Computed values

Formula  Symmetry  System  observed  Theory  Remark  Result
CuSbS₂ (copper antimony disulfide)  Pnma  uniaxial ε_[001] = +1%, ε⊥ = 0  CuSbS2 (Pnma): optical gap = 1.5 eV (surface oxidised to antimony oxide, optical measurements)  HSE06  -  theoretical band gap 1.6 eV
Ti₂Hf₂C₃N  R-3m  biaxially strained by +2% in the (0001) plane, cell otherwise fixed  -  PET-OMat-S (machine-learned potential)  -  energy relative to the unstrained cell 15.75 meV/atom; mean in-plane stress, positive in tension 10.84 GPa
Sn₂PbSi₅ (tin lead silicide)  P-42m  -  -  PBEsol  doubtful: differences from other cells or methods may come from unequal k-meshes, smearings or other settings  elastic constant C44 48.27 GPa
Al₃In₅P₇As  Cm  -  -  PET-OMAD-S (machine-learned potential)  -  volume 24 Å³ per atom
Mg3ZnO4  Cmmm  -2.4% uniaxial strain along [010], other dimensions held  -  PBE  -  lowest optical phonon at the zone centre (negative if imaginary) 148.2 cm⁻¹
Al₂InN₂As  P3m1  -  -  PET-OMat-S (machine-learned potential)  -  bulk modulus 95 GPa
Ti₃Mo₅N₈ (titanium molybdenum nitride)  Pmm2  uniaxial strain ∥ [001]: +1.5%  -  r2SCAN  -  density of states within about 0.4 eV of the Fermi level 0.312 states/eV per atom; energy relative to the unstrained cell 3.300 meV/atom; uniaxial stress, positive in tension 7.240 GPa
ZnGeN2  R3m  -  ZnGeN2 (Pna21): volume = 11.40 Å³/atom (diffraction)  r²SCAN+rVV10  -  volume 12 Å³ per atom
TiO2  -  sheet  -  PBE  doubtful  mean distance to the nearest neighbour 1.818 Å; height between the outermost atoms 3.847 Å; lattice constant a 5.664 Å; lattice constant b 6.256 Å
zinc-blende GaAs  F-43m  -2% biaxial strain in the (001) plane  unstrained GaAs (F-43m): highest zone-centre phonon = 268.2 cm⁻¹ (far-infrared ellipsometry)  bond-order (force field)  without LO-TO splitting  highest zone-center phonon 314 cm⁻¹
intermetallic CuNi  R-3m  lattice parameters set to PdNi values  -  LDA  doubtful  density of states within about 0.2 eV of the Fermi level 1.018 states/eV per atom; spin polarisation near the Fermi level -28.17 %
BN  -  sheet  -  PBEsol  without LO-TO splitting  highest zone-center phonon 1359 cm⁻¹